Q: What does DFT (r2SCAN) give for CsNa2SbSe4 [I-42m, #121]?
A: The volume per atom is 34 Å^3/atom.

Q: What does MS2 give for ordered Hf0.5Ti0.5O2 [P-421m, #113] (+1.6% (001) biaxial strain)?
A: The calculated electronic band gap is 2.6 eV.
In experiments on Hf0.5Ti0.5O2 (orthorhombic, Pbcn), the optical gap is 3.42 eV (film, annealed, indirect allowed transition, XPS Hf:Ti 0.38:0.62, optical absorption).

Q: What does MS2 give for InMnGaBr6 [P312]?
A: The CBM effective mass is 0.97 mₑ.

Task: estimate the PET-OMAD-S (machine-learned potential) result for Hf4NbN4 [I4/m].
Answer: lowest zone-centre optic mode frequency (negative when imaginary) 118.5 cm⁻¹

Task: estimate the hybrid DFT (HSE06) result for ordered Ga0.5Sc0.5N [P-3m1, #164] (remark: doubtful: it includes the strain energy of another functional's geometry).
Answer: enthalpy of formation -1.1 eV per atom

Task: estimate the mBEEF result for hexagonal Fe3Ge (AFM ↑↓↑↓).
Answer: magnetic moment 0.0 μB/atom
Experimentally, Fe3Ge (hexagonal DO19, P63/mmc) has a saturation moment per atom of 1.637 μB (5 K, VSM magnetometry).

Task: estimate the rev-vdW-DF2 result for Fe6SiC2F6 [P-31m, #162] (with the lattice vectors of Ti6SiC2F6).
Answer: electronic density of states near the Fermi level (within about 0.4 eV) 0.692 states/eV per atom, spin polarization near the Fermi level -69.15 % and maximum spin magnetic moment on a single atom 2.081 μ_B

Q: What does hybrid DFT (HSE06) give for Lu3NbO7 [Pnma, #62]?
A: The calculated electronic band gap is 4.4 eV.
When Lu3NbO7 (alloy, Fm-3m) is measured, the band gap is 3.8 eV (absorption edge in optical transmission).

Q: What does DFT (LDA) give for iron monosilicide [Pm-3m, #221]?
A: The calculated electronic band gap is 0.0 eV.
Experiment gives FeSi (B20 (ε), P213) a band gap of 0.05 eV.

Task: estimate the PET-MAD-S 1.6+D3(BJ) (machine-learned potential) result for Ta2Se5 [Pmmn, #59] (-2% (001) biaxial strain).
Answer: volume per atom 31 Å^3/atom

Q: What does hybrid DFT (HSE06) give for disilicon dinitride oxide [Cmc21, #36] (shear strain of +1.2% between the [100] and [010] directions)?
A: The calculated minimum direct band gap is 6.615 eV, the harmonic mean of the directional hole effective masses is 2.110 mₑ, the E_strain is 0.433 meV atom⁻¹ and the shear stress component is 0.965 GPa.

Q: What does r2SCAN+D3(BJ)-ATM give for Rb2SiSb2 [Ibam, #72]?
A: The volume per atom is 39 Å^3/atom.

Q: What does DFT-PBEsol give for TaNi6Cd [P4/mmm]?
A: The calculated electronic band gap is 0.0 eV.

Q: What does hybrid DFT (HSE06) give for post-perovskite CaPtO3?
A: The calculated electronic band gap is 3.0 eV.

Task: estimate the N12 result for bismuth oxyselenide [Immm, #71] (with the lattice vectors of Bi2O2S) (remark: doubtful).
Answer: harmonic mean of the directional hole effective masses 0.617 mₑ
In experiments on unstrained Bi2O2Se (I4/mmm), the hole mass is 2.41 m_e (single crystal, longitudinal, ARPES).

Q: What does DFT-PBEsol give for ScGa2N3 [Amm2, #38]?
A: The harmonic mean of the directional hole effective masses is 0.263 mₑ.

Q: What does DFT-PBEsol give for CsCrSb2S7 [C2]?
A: The enthalpy of formation is -0.4 eV per atom.

Q: What does DFT-PBEsol give for TiMnFe2Ir2Al2 [P-4m2] (P-4m2 order with 67% unlike pairs)?
A: The lattice parameter a is 4.150 angstrom, the lattice parameter c is 5.883 angstrom, the density is 10.70 g cm⁻³ and the average nearest-neighbour interatomic distance is 2.533 angstrom.

Q: What does hybrid DFT (HSE06) give for Mg2RhAl3 [R-3m, #166] (pressure: 20 GPa)?
A: The volume per atom is 14 Å^3/atom.

Q: What does HISS+SOC give for BaSrTaNbO6 [F-43m, #216]?
A: The calculated electronic band gap is 0.0 eV.

Q: What does DFT (r2SCAN) give for Sc6O [P-31m, #162] (-3.6% (0001) biaxial strain)?
A: The calculated electronic band gap is 0.0 eV.

Q: What does DFT (LDA) give for SRO [P63mc, #186] (pressure: 20 GPa)?
A: The electronic density of states near the Fermi level (within about 0.2 eV) is 0.667 states/eV per atom.

Task: estimate the hybrid DFT (HSE06) result for Ti2Ru2CoCuAl2 [P-4m2, #115].
Answer: enthalpy of formation -0.7 eV per atom

Task: estimate the PET-OMat-S (machine-learned potential) result for Li4Hf2Se5S [Pm, #6] (remark: without LO-TO splitting).
Answer: top zone-centre optical mode 318 cm⁻¹